Computed values

Formula & Space group & experimental value & Method & Volume [A^3/atom] \\
\hline
La2Au6In & P-3m1 & - & r2SCAN & 22.7 \\
ScZrCSe & P-6m2, no. 187 & - & r2SCAN & 16.4 \\
La2CuIrO6 & P21/c & - & r2SCAN & 12.6 \\
ZrTi3Fe2 & P4/mmm, no. 123 & - & r2SCAN & 15.5 \\
Nd5Co2O12 & P1 & - & r2SCAN+U & 13.9 \\
ScPuBr5 & P21/m, no. 11 & - & r2SCAN+rVV10 & 28.2 \\
Ca5Ge3 & I4/mcm & volume 27.69 Å³/atom (diffraction) & r2SCAN & 27.4 \\
Ca3PbTe4 & Pmmm & - & r2SCAN+rVV10 & 32.7 \\